Crystal & Symmetry & Case & Theory & Remark & Result & experimental value \\
\hline
TiWAlC & P63mc & - & DFT-PBEsol & - & formation energy -0.5 eV per atom & - \\
wurtzite AlAs & P6₃mc & - & SevenNet-0+D3(BJ) (machine-learned potential) & - & volume per atom 23 Å^3/atom & AlAs (F-43m): volume 22.67 Å³/atom (diffraction) \\
tetragonal SnTiBa₂O₆ & P4/mmm & - & DFT-PBEsol & - & formation energy -2.7 eV per atom & - \\
tetragonal In₂NSb & P4̄m2 & - & DFT (LDA) & - & near-Fermi-level density of states (DOS, window half-width ≈ 0.4 eV) 0.445 states/eV per atom & - \\
monoclinic Ga₄PAsBiSb & Cm & (1,1) superlattice & PET-OMat-S (machine-learned potential) & - & formation energy -0.1 eV per atom & - \\
monoclinic AlGaSb₂ & Cm & - & DFT-PBEsol & - & electron band mass 0.12 m₀ & - \\
trigonal AlCuNi & P3m1 & - & DFT-PBEsol & - & near-Fermi-level density of states (DOS, window half-width ≈ 0.4 eV) 0.586 states/eV per atom & - \\
SrEuTl4 & P-6m2 & 1 + 1 superlattice & PW91+U & doubtful & near-Fermi-level density of states (DOS, window half-width ≈ 0.4 eV) 0.280 states/eV per atom; spin polarization near the Fermi level 11.57 % & - \\
trigonal ZnCuYP₂ & P3m1 & - & PET-OMat-S (machine-learned potential) & - & formation energy -0.8 eV per atom & - \\
SnSSe & - & ultrathin sheet, two monolayers in the same orientation, selenium above tin & r2SCAN+D3(BJ) & doubtful & valence band maximum below the vacuum level 6.7 eV & - \\
monoclinic TiTaV₂C₄ & P2/c & (2,2) superlattice & DFT-PBEsol & doubtful: it includes the strain energy of another functional's geometry & formation energy -0.7 eV per atom & - \\
α-Ti & P6₃/mmc & - & EAM (force field) & - & volume per atom 18 Å^3/atom & volume 17.66 Å³/atom (diffraction) \\
CoO₂ & - & ultrathin sheet, parallel-stacked bilayer, O on top of O & LDA+U & - & largest atomic spin magnetic moment 1.077 μ_B & - \\
tetragonal SnAgPdNi & P4/nmm & (1,1) superlattice & DFT-r2SCAN & doubtful: it includes the strain energy of another functional's geometry & formation energy -0.2 eV per atom & - \\
monoclinic GeSnO₄ & P2₁/m & - & DFT-PBE & - & electron band mass 0.23 m₀ & - \\
orthorhombic GaInP₂ & Pca2₁ & (2,2) superlattice & DFT-PBE & - & hole effective mass mh* harmonically averaged over directions 0.186 m₀ & - \\
Hf2N & P42/mnm & - & DFT-PBE & doubtful: it includes the strain energy of another functional's geometry & formation energy -1.3 eV per atom & - \\
LaPd2GaSb & P4/nmm & 1 + 1 superlattice & DFT-PBE & - & theoretical Eg 0.0 eV & - \\
MoS₂ & - & ultrathin sheet, bilayer, 180° twist, S on top of S & optB86b-vdW & - & conduction band minimum below the vacuum level 4.3 eV & - \\
fcc Al & - & - & DFT-PBE & - & near-Fermi-level density of states (DOS, window half-width ≈ 0.4 eV) 0.395 states/eV per atom; polarization-averaged intraband plasma energy 12.47 eV; ρ × λ (directional average) 5.002 10⁻¹⁶ Ω m² & plasma energy 14.98 eV, product of resistivity and mean free path 7.6 10⁻¹⁶ Ω m² (single crystal, by Fuchs' model, residual resistivity against thickness) \\
MoSeTe & - & sheet, two layers, parallel, Se over Te & DFT-HSE06 & - & theoretical Eg 1.2 eV & - \\
tetragonal LaSiGe & I4̄m2 & (1,1) superlattice & DFT-PBE & - & theoretical Eg 0.0 eV & - \\
PtSe2 & - & sheet, two layers, parallel, Se over Pt & r2SCAN+rVV10 & - & conduction band minimum below the vacuum level 4.7 eV & - \\
SbGaSe₂S & - & ultrathin sheet, two monolayers in the same orientation, selenium above sulfur & PBE+D3(BJ) & - & lattice parameter a 3.819 Å; avg. NN distance rNN 2.625 Å; separation of the outermost nuclei along the surface normal 16.20 Å; distance between the centres of the two layers 9.873 Å & - \\